Compound  Symmetry  measured  Method  Remark  Cell volume per atom [A^3/atom]
AgLi  I4$_{1}$/amd, No. 141  AgLi (Pm-3m): volume = 15.90 Å³/atom (diffraction)  PET-MAD-S 1.6 (machine-learned potential)  -  16.5
TiHfW$_{2}$O$_{8}$  Cmm2, No. 35  -  r²SCAN  -  11.4
ordered InSe$_{0.5}$S$_{0.5}$  P-3m1, No. 164  -  PBE+D3(BJ)  -  27.8
LiNbO3-type MgSiO$_{3}$  -  MgSiO3 (Pbca): volume = 10.42 Å³/atom (diffraction)  MACE-MPA-0 (machine-learned potential)  -  8.7
orthorhombic SnAg$_{3}$  -  volume = 18.49 Å³/atom (diffraction)  PBE  -  19.4
SnZrN$_{2}$Cl$_{2}$  Pmm2, No. 25  -  r2SCAN+rVV10  -  19.4
alpha-Cr  -  volume = 11.99 Å³/atom (diffraction)  PBEsol  doubtful  11.1
Li$_{4}$C$_{2}$SO$_{5}$  C2, No. 5  -  PBE  -  11.3
HfSiO$_{4}$  Cmmm, No. 65  HfSiO4 (I41/amd): volume = 10.73 Å³/atom (diffraction)  MACE-MPA-0 (machine-learned potential)  -  10.2
TiSiC$_{2}$  P3m1, No. 156  -  PBEsol  -  11.5
CsCl-type RuSi  Pm-3m, No. 221  -  LDA  -  12.1
Cd$_{5}$ZnMg$_{2}$O$_{8}$  Pm, No. 6  -  PBEsol  -  14.5
Cs2FI  P4/mbm  -  PET-MAD-S 1.6 (machine-learned potential)  -  40.9
NiCo  R-3m, No. 166  -  MEAM (force field)  -  11.0
Al$_{2}$MgH$_{8}$  P-3m1, No. 164  -  r2SCAN+D3(BJ)  -  12.1
ordered Sn$_{0.25}$Si$_{0.75}$O$_{2}$  P2, No. 3  -  PBEsol  -  8.7